DFT results

Q: What does r2SCAN+rVV10 give for SbNS$_{2}$F$_{6}$ [C2/m, no. 12] (under an applied pressure of 2 GPa)?
A: The atomic volume is 14.7 A^3/atom.

Task: estimate the PET-MAD-S 1.6 (machine-learned potential) result for ZnGeAsSb [Cc, no. 9].
Answer: atomic volume 25.3 A^3/atom

Q: What does mBEEF give for NaO [P6$_{3}$/mmc, no. 194] (under an applied pressure of 1.5 GPa)?
A: The atomic volume is 12.0 A^3/atom.
In experiments on NaO (P-62m) at ambient pressure, the volume is 12.48 Å³/atom (diffraction).

Q: What does DFT-PBEsol give for LaMnSi$_{2}$ [Cmcm, no. 63]?
A: The atomic volume is 17.9 A^3/atom.
Measurements on it find a volume of 18.86 Å³/atom (293 K, diffraction).

Q: What does PET-OMAD-S+D3(BJ) (machine-learned potential) give for C$_{3}$S$_{2}$ [Cmce, no. 64] (under an applied pressure of 1 GPa) (remark: doubtful: it relaxed to a cell whose proportions differ from the given one's by over 8%)?
A: The atomic volume is 16.5 A^3/atom.

Q: What does PBEsol+D3(BJ) give for SrAl2S4 [I422] (+1.6% biaxial strain in the (110) plane)?
A: The atomic volume is 22.3 A^3/atom.

Q: What does DFT (r2SCAN) give for Li$_{5}$Br$_{4}$F [R$\bar{3}$m, no. 166]?
A: The atomic volume is 18.0 A^3/atom.

Task: estimate the HSE12 result for GaBNSb [Pmc2$_{1}$, no. 26].
Answer: atomic volume 17.2 A^3/atom